Simulation summary

formula, space group, case, experimental value, functional, remark, V/N [Å³/atom]
MgAu3, Pmmn, -, MgAu3 (Cmcm): volume 16.92 Å³/atom (diffraction), r2SCAN, -, 17
Hf2ZrTaW4Si4, Amm2, 1 + 1 superlattice, -, PBEsol, -, 16
Cu2CaBaAsSb, "Pmm2, no. 25", 2 + 2 superlattice, -, PET-OMat-S (machine-learned potential), -, 25
VNbC2, "Pmmn, no. 59", 4 + 4 superlattice, -, r2SCAN, -, 10
PdErAsP, "P4/nmm, no. 129", -, -, r2SCAN, -, 18
AlAu2Mg, "P6_3/mmc, no. 194", -, -, r2SCAN, -, 18
B2 RhGa, Pm-3m, -, volume 13.55 Å³/atom (diffraction), r2SCAN, -, 14
Ta2SnMoS6Se2, Pm, 2 + 2 superlattice, -, r²SCAN+rVV10, -, 21
NiO, "P4_2/mmc, no. 131", -, NiO (Fm-3m): volume 9.12 Å³/atom (diffraction), r2SCAN, -, 10
CdPbAs2, I-42d, -, -, PET-MAD-S 1.6 (machine-learned potential), -, 30
Mo2Ti2Nb3, "R-3m, no. 166", -, -, r2SCAN, -, 17
Zn2C3, "C2/m, no. 12", -, -, r2SCAN, -, 12
ScTe, "P6_3/mmc, no. 194", -, "volume 24.71 Å³/atom (293 K, diffraction)", PET-OMat-S (machine-learned potential), -, 26
CdMnSe2, "P-3m1, no. 164", 1 + 1 superlattice, -, r2SCAN, -, 22
Ga2MgSe4, "P-42m, no. 111", -, -, PET-OMAD-S (machine-learned potential), -, 25
VTiB2, "P2_1/c, no. 14", 2 + 2 superlattice, -, PBEsol, -, 10
HfTiCo2Pd2In2, P4mm, 1 + 1 superlattice, -, PET-OMat-S (machine-learned potential), -, 16
NbGaBa2O6, "Fm-3m, no. 225", -, -, r2SCAN, -, 13
Pb2SeS, "P4/mmm, no. 123", 1 + 1 superlattice, -, LDA, -, 26
Ba4Sb2Sn2AsP, "Pm, no. 6", 1 + 1 superlattice, -, optPBE-vdW, -, 39
CoSnPb, P4/nbm, 2 + 2 superlattice, -, SevenNet-0 (machine-learned potential), -, 20
BaSrRuNbO6, F-43m, 1 + 1 superlattice, -, r2SCAN, -, 13
MgSr3Se2S2, "P4mm, no. 99", 2 + 2 superlattice, -, r2SCAN, -, 27
Hf6Ge2N, "P-31m, no. 162", -, -, PET-MAD-S 1.6 (machine-learned potential), -, 20
Pd4Pt4WMo, "P2_1/m, no. 11", 2 + 2 superlattice, -, MACE-MPA-0 (machine-learned potential), -, 15
SnSe2, "I-42d, no. 122", -, SnSe2 (P-3m1): volume 25.74 Å³/atom (diffraction), MACE-MPA-0+D3(BJ) (machine-learned potential), doubtful: it relaxed to a cell whose proportions differ from the given one's by over 8%, 29
Lu6InPbC2, P4/mmm, 1 + 1 superlattice, -, MACE-MPA-0 (machine-learned potential), -, 22
purple plague (Al2Au), -, -, volume 18.00 Å³/atom (diffraction), SevenNet-l3i5 (machine-learned potential), -, 19
Cu2C2N2SeS, "Pm, no. 6", 1 + 1 superlattice, -, PBEsol, -, 18
HfPdNiGa, F-43m, -, -, PBEsol, -, 15
Fe3Ge, Pm-3n, -, Fe3Ge (P63/mmc): volume 12.21 Å³/atom (diffraction), r2SCAN, -, 12
ω-Ti, -, -, Ti (P63/mmc): volume 17.66 Å³/atom (diffraction), MACE-MPA-0 (machine-learned potential), -, 17